Calculated properties

Ga2BPAs2 (Imm2, no. 44) by r2SCAN meta-GGA => volume 18.6 Å3/atom
Zr3N2 (R-3c) by MACE-MPA-0 (machine-learned potential) => volume 14.6 Å3/atom
Fe2Mn7 (P-62m) by PET-OMat-S (machine-learned potential) => volume 10.8 Å3/atom
Au2HfSSe2 (C2/m) by DFT (PBEsol) => volume 22.2 Å3/atom
ordered Mg0.25Zn0.75Co (P4/mmm, no. 123) by r2SCAN meta-GGA => volume 12.6 Å3/atom
Ce3Pt4Ge2Si2 (Immm, no. 71), under 4.5 GPa pressure by DFT (PBEsol) => volume 18.4 Å3/atom
In5GaP6 (C2/m, no. 12) by GAM => volume 22.3 Å3/atom
Hf4InGe (Cmmm) by GAM => volume 20.9 Å3/atom
Pt3Ag2Cu2 (I4mm, no. 107) by r2SCAN meta-GGA => volume 14.7 Å3/atom
Ag2HgGeSe2Te2 (Ama2, no. 40) by PET-OMAD-S (machine-learned potential) => volume 28.8 Å3/atom
TaRuCoGa (F-43m), -1% biaxial strain in the (111) plane by OFR2 => volume 13.5 Å3/atom
Ba2Fe2OSe2H2 (I4/mmm, no. 139) by DFT (PBEsol) => volume 18.0 Å3/atom
Ge7Si2C (R3m, no. 160) by GFN1-xTB (tight binding) => volume 21.2 Å3/atom
KYIn2I6 (R3, no. 146) by DFT (PBEsol) => volume 44.0 Å3/atom
TiSn2Te6 (R-3, no. 148) by rev-vdW-DF2 => volume 30.2 Å3/atom
Ti5Pt3Ni2Ge5 (C2, no. 5), under 5 GPa pressure by r2SCAN meta-GGA => volume 16.0 Å3/atom
SrNb2O6 (Pbcn, no. 60) by MACE-MPA-0 (machine-learned potential) => volume 14.1 Å3/atom; vs experimental value: SrNb2O6 (P21/c): volume 13.18 Å³/atom (diffraction)
Cs4IrS4 (C2/m, no. 12), -1.5% [100] uniaxial strain by r2SCAN+D3(BJ) (remark: not the ground state) => volume 34.8 Å3/atom
Ta7Mo (C2/m, no. 12) by DFT (PBEsol) => volume 17.3 Å3/atom
Rh4AuIn3 (P4/mmm, no. 123) by BEEF-vdW => volume 17.0 Å3/atom
Y6NiGe2 (P-62m, no. 189), (10-10)-plane biaxial strain: -2% by r2SCAN meta-GGA => volume 24.7 Å3/atom
Sc2InSe (P6_3/mmc, no. 194) by DFT-LDA => volume 21.0 Å3/atom
Pt2Ni (P-3m1) by vdW-DF2 => volume 15.9 Å3/atom
C10H7F2N3O (P-1, no. 2), under 1.5 GPa pressure by SevenNet-0+D3(BJ) (machine-learned potential) => volume 9.0 Å3/atom; vs experimental value: C10H7F2N3O (P-1) at ambient pressure: volume 10.66 Å³/atom (294 K, diffraction)